Simulation summary

Compound & Symmetry & System & Functional & Volume [Å³ per atom] & lab value \\
\hline
tetragonal Pb$_{2}$BiNbO$_{6}$ & No. 123 & - & MACE-MPA-0 (machine-learned potential) & 15.7 & - \\
3R-CuAlO$_{2}$ & - & - & PBE+D3(BJ) & 10.0 & volume 10.04 Å³/atom (diffraction) \\
tetragonal CrB & - & uniaxial [100] strain of -0.5% & CHGNet 0.3.0 (machine-learned potential) & 8.3 & unstrained CrB (Cmcm): volume 8.55 Å³/atom (diffraction) \\
CSi11 & P3m1 & - & DFT (PBEsol) & 18.4 & - \\